First-principles data

We ran B3LYP on S_N (site 2 of 4) in alpha-Si3N4 (1 in 16) and found that its calculated largest Eg near the Fermi energy is 4.365 eV, its calculated HOMO-LUMO gap is 0.000 eV, its net spin magnetization integrated over the cell is 1 μB and its maximum atom-resolved spin moment is 0.043 μB. As measured, undoped Si3N4 (P31c) has an optical gap of 5.6 eV (powder, diffuse reflectance edge).
We ran WC on TiTaSi4 [C2/m] and found that its electronic density of states near the Fermi level (within about 0.4 eV) is 0.417 states/eV per atom.